formula; symmetry; system; theory; remark; result; experimental value
OsNaO3; Pnma; spin-restricted; r²SCAN; -; formation energy per atom -1.38 eV/atom; -
Ru8B7P; Amm2; compare: mixture; PBEsol against the same mixture; -; ΔE vs. competing-phase mixture (PBEsol) 30 meV per atom; -
Cr2O5P; I41/amd; -; GGA-PBE; -; "ρ 3.94 g/cm^3; decomposition energy ΔE_d (compound minus competing phases) 72 meV per atom; atomization energy per atom 5.34 eV/atom; DOS(E_F) 0.38 per eV per atom"; -
CuMgC2O6; P-1; -; r²SCAN; -; "shear modulus of elasticity 59 GPa; Young's modulus E 150 GPa"; -
Ir2BaP2; I4/mmm; -; GGA-PBE; -; "shear modulus of elasticity 49.3 GPa; Young's modulus E 127 GPa"; -
ThOTe (thorium oxytelluride); P4/nmm; -; r²SCAN+D4; -; formation energy per atom -2.93 eV/atom; -
perovskite potassium tantalate; -; -; HSE06; -; calculated E_g (direct) 4.25 eV; smallest direct gap 4.15 eV (295 K, spectroscopic ellipsometry)
VCuCs2S4; Fddd; gap: HSE06, wavelength: 589, thickness: 500; r²SCAN+rVV10 with independent particles and HSE06's gap, at 589 nm; -; "index of refraction at λ = 589 nm (if hν is below the direct bandgap) 2.42; refractive-index anisotropy Δn at 589 nm (when below the direct energy gap) 0.357"; -
Nd2O3 (neodymium oxide); R-3c; -; r²SCAN; 4f moments left out; net spin moment 0.00 μB/atom; -
orthorhombic diiron phosphide; -; -; r²SCAN; -; magnetization μ_0M (r2SCAN) 1.07 T; -
Ba2MnTeO6; Fm-3m; -; r²SCAN+U+rVV10; -; atomic volume 13.8 Å³/atom; volume 13.82 Å³/atom (2 K, diffraction)
NbSc2B6; P6/mmm; -; r²SCAN; -; "ρ 4.75 g/cm^3; atomization energy per atom 6.69 eV/atom; DOS(E_F) 0.178 per eV per atom"; -
VKCl6; F-43m; -; r²SCAN+rVV10; -; net spin moment 0.00 μB/atom; -
VBr3; R-3c; -; r²SCAN+U+rVV10; -; calculated bandgap energy 0.26 eV; -
TiBaTeO6; P312; -; GGA-PBE; -; formation energy per atom -2.23 eV/atom; -
HgSrSe2; Pnma; -; HSE06; -; calculated E_g (direct) 2.38 eV; -
Mn2Bi2S5; R-3m; -; HSE06; -; atomic volume 27.0 Å³/atom; -
Li2O2 (lithium peroxide); P-6m2; -; HSE06; -; calculated E_g (direct) 4.50 eV; Li2O2 (P63/mmc): optical gap 3.0 eV (powder, 295 K, UV/Vis diffuse reflectance)
NpKO4; I4mm; -; r²SCAN; -; formation energy per atom -2.56 eV/atom; -
Li2SrSiO4 (lithium strontium orthosilicate); P3121; -; the RPA on the volume (on PBEsol's orbitals); -; volume in the random-phase approximation 11.30 Å³/atom; -
Cs2FeO4 (cesium ferrate); C2/m; -; r²SCAN+U; -; calculated bandgap energy 2.18 eV; -
Gd3Si5B; P-62m; -; GGA-PBE; -; net spin moment 0.00 μB/atom; -
Sr12O26; P-1; -; r²SCAN; -; atomic volume 14.7 Å³/atom; -
Mg5V3O8; P2; -; r²SCAN+U; -; net spin moment 0.00 μB/atom; -
MnSi2B2O8; P-3; -; r²SCAN+U; -; atomic volume 10.0 Å³/atom; -
Hf6FeGa2; P-62m; no spin; r²SCAN; -; formation energy per atom -0.32 eV/atom; -
ThCs2Br6; Fm-3m; -; an optimally tuned hybrid with spin-orbit coupling; -; calculated bandgap energy 6.78 eV; -
NaTaCl6 (sodium tantalum chloride); P42/m; -; r²SCAN+rVV10; -; "ρ 3.36 g/cm^3; decomposition energy ΔE_d (compound minus competing phases) 12 meV per atom; atomization energy per atom 3.95 eV/atom"; -
CrB4 (chromium tetraboride); P42/mnm; -; r²SCAN; -; formation energy per atom 0.19 eV/atom; -
VCsS2; I-42d; -; GGA-PBE; -; formation energy per atom -1.02 eV/atom; -
CoFeP; P4/nmm; -; GGA-PBE; -; "largest local moment 1.73 μ_B; μ_0M_s 0.67 T; magnitude of the spin polarisation P at the Fermi energy 34 %; energetic preference for ferromagnetism over the lowest-lying alternative ordering 45 meV per magnetic atom"; -
U3Tl4O11; C2/m; -; r²SCAN; -; "shear modulus of elasticity 14 GPa; Young's modulus E 37 GPa"; -